MEAM (force field) run on monoclinic Cu2Pt (C2/m) finished: V/N = 13 Å³ per atom
PBE run on greenockite (CdS), (0001) plane strained biaxially by -0.8% finished: V/N = 26 Å³ per atom; vs measured: unstrained CdS (P63mc): volume = 25.12 Å³/atom (diffraction)
LDA run on trigonal ZrTiS4 (P-3m1), (0001) plane strained biaxially by +2.4% finished: V/N = 20 Å³ per atom
PBE+D3(BJ) run on Ga8Se7S (P3m1) finished: V/N = 24 Å³ per atom
PBE+D3(BJ) run on monoclinic PdTa2S6 (C2/m) finished: V/N = 19 Å³ per atom; vs measured: volume = 19.25 Å³/atom (diffraction)
PBEsol run on ScNbSi2 (Pmn21), +2.4% biaxial strain in the (010) plane finished: V/N = 17 Å³ per atom
PET-MAD-S 1.6 (machine-learned potential) run on monoclinic Ag5In3S4 (Cm) (remark: doubtful: it relaxed to a cell whose proportions differ from the given one's by over 8%) finished: V/N = 26 Å³ per atom
PBEsol run on cubic Fe2LaBaO6 (Fm-3m), ferromagnetically ordered finished: V/N = 12 Å³ per atom
PBEsol run on orthorhombic TiSnO3 (Amm2), at 10 gigapascals finished: V/N = 12 Å³ per atom
r²SCAN+rVV10 run on trigonal Ga4N3Sb (P3m1) finished: V/N = 15 Å³ per atom
PET-OMAD-S (machine-learned potential) run on Pb2HfNbO6 (P4/mmm), P4/mmm order with 67% unlike pairs finished: V/N = 14 Å³ per atom
PBE run on B1 CsI, (111) plane strained biaxially by +2% finished: V/N = 62 Å³ per atom; vs measured: unstrained CsI (Pm-3m): volume = 47.62 Å³/atom (diffraction)